Computed values

| Crystal | Space group | System | Functional | Remark | Result | experimental value |
|---|---|---|---|---|---|---|
| LaRu3Si2 | P6/mmm | -2.4% (0001) biaxial strain | LAK | doubtful | density of states N(E) averaged over approximately E_F ± 0.2 eV 0.844 states/eV per atom | - |
| IrSn2 | Fm-3m | - | GGA-PBE | - | density of states N(E) averaged over approximately E_F ± 0.2 eV 0.460 states/eV per atom; Fermi velocity averaged over the Fermi surface 7.287 10⁵ m/s | - |
| TaVC2 | P4/mmm | - | PET-OMat-S (machine-learned potential) | - | K_0 300 GPa | - |
| FePdAs2Se2 | P2_1 | at p = 5 GPa | GGA-PBEsol | - | lattice parameter a 5.783 Å; b-axis lattice constant 5.780 Å; c-axis length 5.800 Å; mass per unit volume 8.051 g/cc; mean nearest-neighbour (NN) spacing 2.330 Å; shortest Fe–X distance (X in the first shell) 2.277 Å | - |
| Ga2AlPAs2 | Pm | ε_biax = +2% in the (001) plane, all other strains zero | HSE06@PBE | - | computed band gap E_g 1.65 eV | - |
| PbAlS2F | P4/mmm | - | GGA-PBEsol | without LO-TO splitting | top zone-centre optical mode 463 1/cm | - |
| AlN | P-6m2 | - | r2SCAN meta-GGA | without LO-TO splitting | top zone-centre optical mode 389 1/cm | AlN (F-43m): highest zone-centre phonon 646 cm⁻¹ (film, infrared spectroscopic ellipsometry) |
| Co2NiPtCu4 | P4mm | - | DFT-LDA | - | magnetic moment 0.48 μ_B/atom | - |
| K2Sn2O3 | I213 | +0.8% biaxial strain in the (111) plane | WC | - | computed band gap E_g 1.07 eV | - |
| HfZrCN | P2/m | P2/m starting geometry (form 1) | GGA-PBE | - | computed band gap E_g 0.00 eV | - |
| Sc4InGaN6 | C2/m | -3% (001) biaxial strain | GGA-PBE | - | computed smallest valence-to-conduction band gap at the same k-point 0.981 eV | - |
| InScO3 | P6_3/mmc | lattice fixed to that of InGaO3 | HSE06 hybrid DFT | - | computed smallest valence-to-conduction band gap at the same k-point 4.681 eV | - |
| In3Pb2Se2 | R-3m | - | r2SCAN meta-GGA | - | formation energy per atom -0.06 eV per atom | - |
| NaLaSn2O6 | Pmm2 | - | MACE-MPA-0 (machine-learned potential) | - | Hill shear modulus 71.43 GPa; Young's modulus E in the Hill approximation 184.0 GPa; VRH Poisson's ratio 0.288; isotropic aggregate V_P 6.306 km/s; transverse sound velocity v_t of the polycrystalline aggregate 3.439 km/s; Debye temperature Θ_D from the average sound velocity 478.2 K | - |
| CuGaBTe4 | I-4 | - | MACE-MPA-0 (machine-learned potential) | - | volume 26.7 Å³/atom | - |
| NaLiTa2O6 | Cmmm | - | HSE06@PBE | - | computed band gap E_g 4.11 eV | - |